First-principles data

With PET-OMat-S (machine-learned potential), we obtain for neutral S on the W site in a sheet of S$_2$W (S-rich limit, 36-atom supercell) a defect formation enthalpy ΔH$_f$ of 3.31 eV.
With PW91, we obtain for a (100)-oriented HfNi$_2$Si$_2$ surface (space group I4/mmm) (thickness t = 7.4 Å) an average DOS within approximately ±0.2 eV of the Fermi level of 0.828 states/eV per atom.
Calculations on PdTe$_2$ (space group Pa$\bar{3}$) with PBE yield an a of 6.690 Å, a D$_{calc}$ of 8.023 g/cm^3, an average nearest-neighbour interatomic distance of 2.766 Å and a minimum interatomic distance of 2.766 Å. In experiments on PdTe2 (Cd(OH)2 (C6) type, P-3m1), the density is 8.3 g/cm³ (single crystal, X-ray density).
Calculations on a (110)-oriented Al$_2$MnNi surface (space group P4/mmm) (thickness t = 3.9 Å) with PET-OMat-S (machine-learned potential) yield a specific surface energy of 1.70 J/m².
Calculations on a (100)-oriented ordered W$_{0.5}$Mo$_{0.5}$Si$_2$ surface (space group C2/m) (thickness t = 11.7 Å) with PBE yield an E$_{vac}$ − E$_F$ of 4.56 eV.
With PBE, we obtain for a (110)-oriented O$_2$Ru surface (space group Pa$\bar{3}$) (thickness t = 5.1 Å) a calculated band gap of 0.00 eV. Experiment gives bulk O2Ru (P42/mnm) a band gap of 0 eV (a metal, no gap).
With PBE+D3(BJ), we obtain for a sheet of ordered SnS$_{1.5}$Se$_{0.5}$ (space group Pmc2$_1$) (1 monolayer) (remark: doubtful) an ionization potential of 6.42 eV.
With HSE06@PBE, we obtain for a sheet of orthorhombic Sb$_2$Se$_3$ (1 monolayer) a calculated band gap of 1.38 eV. When bulk Sb2Se3 (Pnma) is measured, the band gap is 1.2 eV (300 K).
With PBEsol, we obtain for Ge substituting for Sn (site 2 of 5) in NaSn$_2$ (space group C2/m) (substituted fraction x = 1/16) a ΔE$_{sub}$ of 0.22 eV.
Calculations on HgMgTe$_3$Zn (space group P3m1) with PBE (remark: without LO-TO splitting) yield an ω$_{max}$(Γ) of 262 cm^-1.
With PBE, we obtain for Ge$_8$PbSi$_3$Sn$_2$ (space group Cm) a V/N of 25.8 Å3/atom.
Calculations on a (100)-oriented AlCuH$_4$ surface (space group Cmmm) (thickness t = 11.8 Å) with PBE+D3(BJ) (remark: doubtful: it includes the strain energy of another functional's geometry) yield a specific surface energy of 1.20 J/m².